First-principles data

| Formula | Space group | Case | Theory | Remark | Highest zone-center phonon frequency [cm-1] | measured |
|---|---|---|---|---|---|---|
| Pd2 Ta1 | Cmcm, orthorhombic | - | hybrid DFT (HSE06) | doubtful; without LO-TO splitting | 225 | - |
| Ag3 Pt1 | Pm-3m, cubic | - | SevenNet-l3i5 (machine-learned potential) | without LO-TO splitting | 164 | - |
| Se2 Si1 | I-42d, tetragonal | under biaxial strain of +2.4% in the (001) plane | DFT-PBEsol | without LO-TO splitting | 443 | unstrained Se2 Si1 (bulk chain structure of edge-sharing tetrahedra, Ibam): highest zone-centre phonon 515 cm⁻¹ (Raman) |
| Al1 As1 B1 Sb1 | Pmm2, orthorhombic | - | PET-OMat-S (machine-learned potential) | without LO-TO splitting | 537 | - |
| Ti3NbGa2N2 | P3m1 | - | DFT (r2SCAN) | without LO-TO splitting | 591 | - |
| Au2 Br4 Cl2 Hf1 | C2/m, monoclinic | at the lattice parameters of Tl2HfCl2Br4 | DFT-PBEsol | without LO-TO splitting | 264 | - |
| RbAu3Si | R3m | +1.5% biaxial strain in the (11-20) plane | DFT-PBEsol | without LO-TO splitting | 302 | - |
| Ge1 Se2 | P3_121, trigonal | - | hybrid DFT (HSE06) | without LO-TO splitting | 293 | - |